Computed values

MgZnO2 (P-4m2) (at 10 GPa) was studied in PET-OMAD-S (machine-learned potential), where its atomic volume equals 11.1 Å³/atom.
zirconium germanate (ZrGeO4) (R-3m, #166) (+1.2% shear strain between [1-100] and [0001]) was studied in HSE06@PBE, where its theoretical smallest direct gap equals 6.274 eV.
Within PBE0@PBE, LiSbS2 (R-3m, #166) (+1% uniaxial strain along [11-20]) is found to have a theoretical smallest direct gap of 2.002 eV.
Within PBE, GaBAsSb (R3m, #160) is found to have a crystallographic density Dx of 5.635 g/cm^3, an average nearest-neighbor distance of 2.281 Å, a unit-cell edge length a of 3.322 Å, a unit-cell parameter c of 25.64 Å and a mean distance d_avg of the 4 nearest atoms from the B site of 2.113 Å.
Cd2Mg2Se3Te (Pmm2, #25) was studied in PBE, where its Voigt–Reuss–Hill shear modulus equals 14.74 GPa, its E_Hill equals 39.57 GPa, its Voigt-Reuss-Hill Poisson ratio ν_VRH equals 0.343, its isotropic aggregate VP equals 3.731 km s⁻¹ and its transverse sound velocity vt of the polycrystalline aggregate equals 1.825 km s⁻¹.
Within PET-MAD-S 1.6+D3(BJ) (machine-learned potential), Ti2CaBaO6 (P4/mmm, #123) (+0.5% biaxial strain in the (001) plane) is found to have an E_strained − E_unstrained of 0.691 meV atom⁻¹ and a mean in-plane stress (negative in compression) of 1.854 GPa.
Within PBE, PrVO2S (P4/mmm) is found to have an atomic volume of 14.6 Å³/atom.
Within PBE, TlPd5Se (P4/mmm, #123) is found to have a D(E) averaged from about 0.2 eV below to about 0.2 eV above EF of 0.455 states/eV per atom.
Within HSE06@PBE, Si3C5 (P-43m, #215) is found to have a theoretical smallest direct gap of 2.343 eV.
Within B3PW91, ordered Ge0.75Si0.25 (P3m1, #156) (-2.25% biaxial strain in the (0001) plane, other dimensions held) is found to have a theoretical smallest direct gap of 1.417 eV.
Within LDA, SnPbSi6 (R3m) is found to have a formation enthalpy of 0.21 eV per atom.
Sn2Ag3Pd3 (Pmm2, #25) was studied in LDA, where its crystallographic density Dx equals 11.23 g/cm^3, its average nearest-neighbor distance equals 2.814 Å, its unit-cell edge length a equals 4.577 Å, its b equals 5.771 Å, its unit-cell parameter c equals 4.928 Å and its mean distance d_avg of the 12 nearest atoms from the Pd site equals 2.843 Å.
FeCoB (Cm) was studied in PET-OMat-S (machine-learned potential), where its formation enthalpy equals -0.29 eV per atom.
Ti2ZrPb3O9 (Pmm2, #25) (+3% biaxial strain in the (010) plane) was studied in LDA (remark: doubtful), where its me* equals 1.06 m₀.
PtSiCSn (P3m1, #156) was studied in rVV10, where its crystallographic density Dx equals 8.779 g/cm^3, its average nearest-neighbor distance equals 2.189 Å, its unit-cell edge length a equals 3.296 Å, its unit-cell parameter c equals 21.35 Å and its mean distance between the Pt site and its first-shell neighbors equals 2.820 Å.
GeSSe (P3m1, #156) was studied in r²SCAN+D3(BJ)-ATM (remark: without LO-TO splitting), where its highest Γ-point phonon frequency equals 364 cm^-1.
VTiO4 (Pc, #7) (+1.5% biaxial strain in the (010) plane) was studied in PW91, where its D(E) averaged from about 0.4 eV below to about 0.4 eV above EF equals 0.335 states/eV per atom and its maximum atom-resolved spin moment equals 0.938 μB.
Within r²SCAN, FeRuSc2O6 (C2/m, #12) is found to have a mean distance between the Sc site and its first-shell neighbors of 1.985 Å.
Ti3CN2 (Immm) (+2.4% biaxial strain in the (010) plane) was studied in r²SCAN, where its distance from C to its farthest first-shell neighbor equals 2.159 Å and its out-of-plane strain ε⊥ for the (010) orientation equals -0.981 %.
Within SevenNet-0 (machine-learned potential), 4H-Si (P63/mmc) is found to have a lowest q = 0 optical phonon frequency ν_opt (minus sign if imaginary) of 104.7 cm^-1.
Experimentally, unstrained YPO4 (I41/amd) has an optical gap of 8.55 eV (powder, 7 K, exciton peak in VUV luminescence excitation spectrum). Within optB88-vdW, xenotime yttrium phosphate (I4_1/amd, #141) (+6.75% shear strain between [100] and [001]) is found to have a theoretical smallest direct gap of 5.976 eV.
Within PBEsol+U, trirutile-type nickel tantalate (spins alternating (001) planes) is found to have a total magnetic moment per atom of 0.00 μB/atom.
hexagonal rhenium diboride was studied in LAK, where its theoretical band gap Eg equals 0.00 eV.
MgZnGaAl3O8 (R3m) (-0.8% biaxial strain in the (0001) plane) was studied in PBEsol, where its out-of-plane strain ε⊥ for the (0001) orientation equals 0.453 %.
Within PET-OMat-S (machine-learned potential), FeBi2ScO6 (R3, #146) (-2.4% biaxial strain in the (0001) plane) is found to have an atomic volume of 13.1 Å³/atom.
A freestanding sheet of GeBi2STe3 (+4.5% uniaxial strain in its plane, at right angles to a shortest lattice vector, other dimensions held) was studied in MACE-MPA-0 (machine-learned potential), where its E_strained − E_unstrained equals 9.292 meV atom⁻¹ and its σ2D (uniaxial, tensile positive) equals 2.845 N/m.
Cs2Sn2Cl3I3 (P-4m2) was studied in MACE-MPA-0 (machine-learned potential) (remark: without LO-TO splitting), where its highest Γ-point phonon frequency equals 197 cm^-1.
Cu3Ni (Cmmm, #65) (+1.2% biaxial strain in the (100) plane) was studied in PBE, where its atomic volume equals 11.9 Å³/atom.
Within r²SCAN, In5Al3N8 (C2/m) is found to have a mean distance d_avg of the 6 nearest atoms from the In site of 2.295 Å.
TaSiC2 (P3m1, #156) (at 1.5 GPa) was studied in RPBE, where its D(E) averaged from about 0.4 eV below to about 0.4 eV above EF equals 0.301 states/eV per atom.
PbLa4Sb2 (I-42d, #122) (+2.4% biaxial strain in the (001) plane) was studied in PBE, where its atomic volume equals 34.5 Å³/atom.
Au2MgP (Cmcm, #63) was studied in MACE-MPA-0 (machine-learned potential) (remark: doubtful: it relaxed to a cell whose proportions differ from the given one's by over 8%), where its K0 equals 55 GPa.